Calculated properties

Q: What does DFT-PBE give for Cd2HgS2Se (P3m1)?
A: The volume is 27.6 Å3/atom.

Q: What does DFT-PBEsol give for Pb2STe (Cm)?
A: The volume is 29.4 Å3/atom.

Q: What does MACE-MPA-0 (machine-learned potential) give for SbTaO$_{4}$ (Pnna)?
A: The volume is 14.3 Å3/atom.
As measured, it has a volume of 13.37 Å³/atom (diffraction).

Task: estimate the DFT-PBE result for ZrTi2N3 (Immm).
Answer: volume 10.5 Å3/atom